Crystal & Symmetry & System & Functional & Remark & Result & experiment \\
\hline
WMoTe₄ & Cm & 2D sheet, 2 ML & rev-vdW-DF2 & doubtful & hole effective mass m_h* harmonically averaged over directions 0.561 m0 & - \\
Bi2PCl2I & Pmn21 & sheet, 2 layers & PBE+D3(BJ) & - & ionisation energy 5.07 eV & - \\
lithium orthotitanate & Cmcm & - & LDA & - & theoretical largest energy gap near the Fermi level 4.540 eV; theoretical E_LUMO − E_HOMO 4.540 eV & - \\
TaNbO₅ & Cm & (010) surface plane, 3.8 Å slab & PBEsol & - & average nearest-neighbour interatomic distance 1.852 Å; distance between the top and bottom atomic planes of the slab 2.246 Å; min. internuclear distance 1.816 Å & - \\
InTeI & P2₁/c & - & PET-OMat-S+D3(BJ) (machine-learned potential) & - & average volume per atom 35.3 Å^3/atom & volume 38.96 Å³/atom (diffraction) \\
3R-MoSSe & R3m & 2D sheet, 1L nanosheet & HSEsol & doubtful & ionisation energy 6.50 eV & - \\
BiLuO3 & P3m1 & - & PBE & - & average volume per atom 14.3 Å^3/atom & - \\
Be₅Sc & P6/mmm & neutral nitrogen interstitial defect (Nᵢ), 36-atom supercell, Sc-rich conditions & r2SCAN & - & formation enthalpy -0.34 eV & - \\
r-TiAl₂ & - & - & PBE & - & average volume per atom 15.9 Å^3/atom & TiAl2 (Cmmm): volume 16.09 Å³/atom (diffraction) \\
Ti2SiGe & C2/m & neutral Ge vacancy, 32-atom cell & PBE & - & electronic density of states near the Fermi level (within about 0.4 eV) 0.680 states/eV per atom & - \\
PbSn₄Se₅ & I4/mmm & (100) surface plane, 6.3 Å slab & r2SCAN & - & surface formation energy 0.50 J/m2 & - \\
Ga₈Se₇S & P1 & neutral vacancy on the gallium sublattice (VGa) (site 1 of 8), 32-site supercell, all Δμ = 0 relative to the elemental phases & PET-OMat-S+D3(BJ) (machine-learned potential) & - & formation enthalpy 2.15 eV & - \\
aurostibite (gold diantimonide) & - & - & BLYP & - & electronic density of states near the Fermi level (within about 0.4 eV) 0.423 states/eV per atom & - \\
antifluorite magnesium plumbide & - & indium dopant on a magnesium site (InMg), sublattice concentration 1/16 & r2SCAN & - & electronic density of states near the Fermi level (within about 0.4 eV) 0.137 states/eV per atom & - \\
HfTi₃N₄ & Pm3̄m & neutral oxygen interstitial defect (Oᵢ), 32-site supercell, all Δμ = 0 relative to the elemental phases & SevenNet-l3i5 (machine-learned potential) & - & formation enthalpy 0.01 eV & - \\
Ag₂CuSn & Pmn2₁ & (100) surface plane, 6.9 Å slab & vdW-DF & - & electron work function 4.32 eV & - \\